Calculations on MgZnAl2GeTe3 [#26] with HSE yield a magnetic moment of 0.00 Bohr magnetons per atom.
With r²SCAN+rVV10, we obtain for Li8PbHg4Sn3Te16 [Pm] a K0 of 27 GPa.
Calculations on Mg4Ga6Se13 [I-43m] with r²SCAN+rVV10, without spin-orbit coupling, over all directions yield an effective mass of electrons of 0.20 m_e.
Calculations on an antimony-on-tellurium substitution in ordered SiTe1.25Se0.75 [#120] with the study of a defect (r²SCAN, along one configuration coordinate) yield a HR factor of the defect of 4.3 and an acceptor-related photoluminescence bandwidth (room temperature) of 0.24 eV.
With r²SCAN, we obtain for Ti7Al3B20 [#191] a D_calc of 4.12 g/cm3, an E_hull (compound itself excluded from the hull) of 17 meV per atom, a crystal binding energy relative to isolated atoms of 6.36 eV atom⁻¹ and an electronic density of states at the Fermi level N(EF) of 0.14 per eV per atom.
With LDA against the same mixture relaxed again, we obtain for Fe3GaTe2 [P63/mmc] (compare: mixture) an energy above the competing phase assemblage in the local-density approximation of -1 meV per atom.
Calculations on Ta2B2C(01-15) [#166] with r²SCAN yield an E_vac − EF of 4.10 eV.
Calculations on PbGe12Si11O48 [#5] with HSE yield a calculated Eg (with SOC) of 4.57 eV.
Calculations on Cd2Zr3O8 [#12] with HSE yield a calculated minimum direct band gap of 4.96 eV.
Calculations on CuSbTe [#164] with r²SCAN yield a volume of 28.2 Å^3/atom.
Calculations on Cr2Zr2GeO12 [#60] with HSE yield a calculated minimum direct band gap of 3.42 eV.
With r²SCAN0, we obtain for Ba7Ca16CdBr48 [#8] a magnetic moment of 0.00 Bohr magnetons per atom.
With HSE, we obtain for Ta2Co2GeSi [P-4m2] a Heyd–Scuseria–Ernzerhof (HSE06) bulk modulus B of 220 GPa, a shear modulus (HSE06) of 126 GPa and an elastic modulus E at the HSE06 level of 317 GPa.
Calculations on HfCo3B2 [P6/mmm] with r²SCAN yield a K0 of 273 GPa.
Calculations on the (132) surface of Zr3GeN [Cmcm] with r²SCAN yield an E_vac − EF of 3.52 eV.
With r²SCAN, we obtain for BaBeO2 [#167] a D_calc of 4.85 g/cm3, an E_hull (compound itself excluded from the hull) of 7 meV per atom and a crystal binding energy relative to isolated atoms of 5.77 eV atom⁻¹.
With r²SCAN+rVV10, we obtain for TiGeTe4 [#36] a D_calc of 6.15 g/cm3, an E_hull (compound itself excluded from the hull) of 9 meV per atom and a crystal binding energy relative to isolated atoms of 3.58 eV atom⁻¹.
Calculations on Ba5Nb2O9(O2) [#63] with derived from HSE06, and from the study of self-trapping (r²SCAN, with the carrier's self-interaction removed) yield a calculated band gap minus the self-trapped hole level depth of 1.96 eV.
With r²SCAN, we obtain for NaNd3Al2O8 [#38] a D_calc of 6.35 g/cm3 and an E_hull (compound itself excluded from the hull) of 24 meV per atom.
With r²SCAN, we obtain for ordered LiBa0.75Sr0.25P(10-12) [#164] a surface energy of 0.66 J/m².
With r²SCAN, we obtain for tetragonal β-Bi2O3 a shear modulus of 30 GPa and an E-modulus of 70 GPa. As measured, Bi2O3 (β (tetragonal)) has a Young's modulus of 90 GPa (490 nm film on fused quartz, (021) oriented, nanoindentation).
With HSE, we obtain for NaAg2Mg2Ga3S8 [P2] a calculated minimum direct band gap of 2.85 eV, a calculated Eg (with SOC) of 2.76 eV, a D_calc of 3.50 g/cm3 and an E_hull (compound itself excluded from the hull) of 20 meV per atom.
Calculations on Ru2Pd(0001) [#164] with r²SCAN yield a surface energy of 1.34 J/m².
Calculations on AcTh3Ru4 [#6] with r²SCAN yield a D_calc of 11.92 g/cm3, an E_hull (compound itself excluded from the hull) of 92 meV per atom, a crystal binding energy relative to isolated atoms of 6.17 eV atom⁻¹ and an electronic density of states at the Fermi level N(EF) of 0.60 per eV per atom.
Calculations on KBaZnAlTe4 [#23] with r²SCAN+rVV10 yield a shear modulus of 21 GPa and an E-modulus of 53 GPa.
Calculations on RbScO2 [#166] with r²SCAN yield a volume of 14.7 Å^3/atom. In experiments on RbScO2 (P63/mmc), the volume is 14.63 Å³/atom (diffraction).
Calculations on TiSi5O12 [C2] with HSE yield a calculated band gap of 6.45 eV.
Calculations on TiNbMo [#156] with GGA-PBEsol yield a D_calc of 8.08 g/cm3, an E_hull (compound itself excluded from the hull) of 18 meV per atom and an electronic density of states at the Fermi level N(EF) of 1.22 per eV per atom.
Calculations on K5TlBi4Se2S8 [#166] with G₀W₀@r²SCAN (with r²SCAN's spin-orbit coupling added) yield a calculated lowest direct G₀W₀ quasiparticle gap including SOC of 1.09 eV and a calculated offset of the smallest direct gap above the band gap in G0W0 with SOC of 0.00 eV.
Calculations on Na2AgSbO4 [#13] with GGA-PBEsol yield a volume of 13.0 Å^3/atom.
With HSE, we obtain for KLiAgSbS4 [#144] a calculated band gap of 2.67 eV.
With r²SCAN, we obtain for NbPd2(112) [#139] an E_vac − EF of 3.84 eV.